Simulation summary

CsNaAuBi (Ama2) / PBEsol / lowest ω_opt(Γ) (< 0 if imaginary) 26.18 1/cm
BaLaPt2Bi2 (P-3m1) / SevenNet-0 (machine-learned potential) / bulk modulus B 50 GPa
MoWOF8 (No. 8) / vdW-DF-C09 / volume per atom 15 Å³/atom
ordered CaCd0.5Zn0.5Se2 (No. 160) / PBEsol / directionally averaged hole effective mass (harmonic mean) 0.455 mₑ
TiIrCoAl (No. 216), 12 GPa / HSE06 / computed E_gap 0.0 eV
NiPdAu2In8 (No. 139) / r2SCAN / lowest ω_opt(Γ) (< 0 if imaginary) 61.17 1/cm
Cu2HfAs2 (No. 164) / r2SCAN-L / computed E_gap 0.0 eV
In2NSb (No. 156) / r2SCAN / ρ 6.641 g/cc / mean nearest-neighbour (NN) spacing 2.445 Å / lattice parameter a 3.428 Å / length of lattice vector c 26.93 Å / mean distance d_avg of the 4 nearest atoms from the Sb site 3.273 Å
Rb2NaAgTiSe4 (No. 21) / PBEsol+DMFT / computed E_gap 1.5 eV
scheelite-type LuAsO4 / mBEEF / formation enthalpy -2.6 eV/atom
AlVPd2 (P4/mmm) / r2SCAN / mean density of states in a window of roughly ±0.2 eV centred on EF 0.830 states/eV per atom / ⟨vF⟩ 3.382 10⁵ m/s / ħω_p (directional average) 5.231 eV / in-plane Drude plasma frequency 5.228 eV / ħω_p,c 5.239 eV / ρ × λ (directional average) 8.076 10⁻¹⁶ Ω m²
ScZrZn6 (No. 187) / PBEsol / bulk modulus B 103 GPa
Be2AuGaSe4 (I-42m) / HSE06 / volume per atom 21 Å³/atom
Sc2SbTe (No. 166) / r2SCAN / volume per atom 26 Å³/atom
RuCo2Al3 (No. 123) / PBEsol / computed E_gap 0.0 eV
MgLu2RhO6 (No. 148) / PBEsol+SOC / net magnetic moment μ 0.1 Bohr magnetons per atom
ordered In0.25Ga0.25Al0.5Sb (No. 111) / PBEsol (remark: without LO-TO splitting) / top zone-centre optical mode 315 1/cm
rutile WO2 (P42/mnm) / TM / volume per atom 11 Å³/atom; vs experimental value: WO2 (P21/c): volume 11.09 Å³/atom (diffraction)
BaSrBiAsO6 (No. 146) / PET-OMat-S (machine-learned potential) / lowest ω_opt(Γ) (< 0 if imaginary) 55.70 1/cm
beta-MoGe2 (I4/mmm) / r2SCAN / computed E_gap 0.0 eV; vs experimental value: MoGe2 (phase not stated): band gap 0 eV (metallic, no gap)
LiTaPtCd (No. 216) / PET-OMat-S (machine-learned potential) / longitudinal sound speed in the polycrystalline material 4.213 km/s / polycrystalline transverse sound velocity 2.154 km/s / Debye temperature from elastic wave velocities 284.0 K
NaHTe (C2) / PBEsol / static dielectric constant ε0 5
TiNbGe2As2 (No. 99) / PBEsol / volume per atom 16 Å³/atom
Zr2Sn2PtS10 (P-3m1), at 0.5 GPa / rVV10 / lowest ω_opt(Γ) (< 0 if imaginary) 17.00 1/cm